RPBE gives cubic perovskite BaZrO3 (uniaxial strain ∥ [111]: +2%) a calculated lowest direct bandgap of 3.275 eV. In experiments on unstrained BaZrO3 (cubic perovskite, Pm-3m), the smallest direct gap is 4.89 eV (UV-visible transmittance).
PBE0 predicts that RbSnBr3 [Pm-3m] (+1% biaxial strain in the (111) plane, other dimensions held) has a calculated lowest direct bandgap of 2.203 eV.
PBE+D3(BJ) gives tetragonal Cs2LiBiCl6 [P4/mmm, No. 123] a calculated lowest direct bandgap of 1.353 eV.
DFT-PBE gives zincblende BeO a calculated lowest direct bandgap of 7.489 eV. Experimentally, BeO (P63mc) has a band gap of 10.6 eV.
DFT-PBEsol predicts that SrPbTi2O6 [I4mm] has a calculated lowest direct bandgap of 2.056 eV.
GW (G0W0@PBEsol) predicts that ReO3-type WO3 (-0.75% equibiaxial strain in (001)) has a calculated lowest direct bandgap of 2.250 eV. Experimentally, unstrained WO3 (P21/c) has a smallest direct gap of 3.5 eV (direct optical gap, photoelectrochemical).
hybrid DFT (HSE06) gives monoclinic Hf2ZrTiO8 [P2, No. 3] a calculated lowest direct bandgap of 4.621 eV.
GW (G0W0@PBE) gives trigonal InScO3 [P3m1, No. 156] a calculated lowest direct bandgap of 3.384 eV.